Calculated properties

| Crystal | Symmetry | Case | Functional | Remark | Result | experimental value |
|---|---|---|---|---|---|---|
| Cr3Ge | P63/mmc | - | optB86b-vdW | - | formation enthalpy 0.1 eV atom⁻¹ | - |
| Mg4PdPtCu6 | R-3m | 1 + 1 superlattice | MACE-MPA-0 (machine-learned potential) | - | formation enthalpy -0.3 eV atom⁻¹ | - |
| Mg4Co2Zn3Cd3 | R-3m | 1 + 1 superlattice | PBEsol | - | magnetization M 0.1 μB per atom | - |
| Fe2CoNi4W | P4/mmm | 1 + 1 superlattice | LDA | - | magnetization M 0.7 μB per atom | - |
| tetragonal scheelite bismuth orthovanadate | I41/a | - | r²SCAN | doubtful: two programs disagree under PBEsol | extinction coefficient k at 589 nm 0.000 | - |
| Nb2Mo4Co3Ru3 | Pmm2 | 1 + 1 superlattice | MACE-MPA-0 (machine-learned potential) | - | incompressibility 230 GPa | - |
| WZ indium(III) phosphide | - | - | PBEsol | - | incompressibility 67 GPa | InP (F-43m): bulk modulus 71 GPa (from measured elastic constants) |
| RbBrCl2 | R-3m | - | PBEsol+D3 | - | effective mass of electrons 0.94 m_e | - |
| Sb2S2Te | - | 2D sheet, two layers, parallel, S over Sb | TASK | - | electron affinity (EA) 4.4 eV | - |
| Ta2AsP | Cm | - | HSE06 | - | calculated E_gap 0.0 eV | - |
| CrMoAs4 | P-3m1 | 2 + 2 superlattice | PBEsol | - | VRH shear modulus G 49.36 GPa; modulus of elasticity (Hill average) 129.2 GPa; VRH Poisson's ratio 0.308; longitudinal wave velocity of the polycrystalline aggregate 5.037 km/s; polycrystalline shear wave velocity 2.652 km/s; Debye characteristic temperature from elastic data 339.1 K | - |
| NiSiGe | P4/mmm | 2 + 2 superlattice | LDA | - | average volume per atom 14 A^3/atom | - |
| Mo3MnInSnC2 | P3m1 | 1 + 1 superlattice | PBEsol | - | density of states N(E) averaged over approximately EF ± 0.4 eV 0.663 states/eV per atom; electron spin polarization in an energy window around EF -14.81 %; largest local spin magnetic moment μ_spin 1.283 μB | - |
| PbAt2 | - | 2D sheet, two layers, turned 180°, At over a deeper At | LDA | - | ionisation energy 6.0 eV | - |
| KRbInCuCl6 | F-43m | 1 + 1 superlattice | MACE-MPA-0 (machine-learned potential) | - | average volume per atom 27 A^3/atom | - |
| PtPdNiAl | Pmmm | - | PBEsol | - | average volume per atom 13 A^3/atom | - |